First-principles data

[PBE0] CdI2-type HfSe2, +1.5% shear strain between [1-100] and [0001]: calculated bandgap = 1.80 eV; vs measured: unstrained HfSe2 (CdI2-type layered hexagonal, P-3m1): band gap = 1.22 eV (single crystal, 300 K, optical absorption)
[DFT-r2SCAN] Cu3Sn in P63/mmc, +1.5% shear strain between [1-100] and [11-20]: frequency of the lowest Γ-point optical mode (negative values denote imaginary frequencies) = 85.57 1/cm
[PET-OMat-S (machine-learned potential)] Cd4Te3O in #215: mean atomic volume = 30.4 Å³/atom
[r²SCAN+rVV10] MoNb2Ti in #225: DOS near E_F (about ±0.2 eV) = 1.439 states/eV per atom, average electron speed at the Fermi level = 4.572 10⁵ m/s
[r²SCAN+D3(BJ)] MoW3S3Se5 in #156, at 1.5 GPa: calculated lowest direct bandgap = 1.019 eV
[mBEEF] zincblende Si0.5Ge0.5, +0.75% uniaxial strain along [110]: mean atomic volume = 21.2 Å³/atom
[DFT-r2SCAN] ordered Ga0.75Al0.25Sb in #115 (remark: doubtful: two programs disagree under PBEsol): κ_ph ∥ c at 300 K = 35.85 W/m·K
[DFT-r2SCAN] LiBrF2 in P63/mmc: frequency of the lowest Γ-point optical mode (negative values denote imaginary frequencies) = -72.15 1/cm
[MACE-MPA-0 (machine-learned potential)] ZrMg6O8 in #225: bulk modulus K = 126 GPa
[DFT-r2SCAN] KCsTeBr4I2 in #119 (remark: doubtful: the cell and its end members may not have kept one structure): mixing energy relative to Cs2TeBr4I2 and K2TeBr4I2 in the I4/mmm structure = 2.731 meV per atom
[optB88-vdW] Mo2VTa in #65 (remark: doubtful: it includes the strain energy of another functional's geometry): ΔH_f = -0.10 eV atom⁻¹
[DFT-HSE06] InPO4 in #65: calculated bandgap = 3.12 eV; vs measured: InPO4 (orthorhombic, Cmcm): band gap = 4.5 eV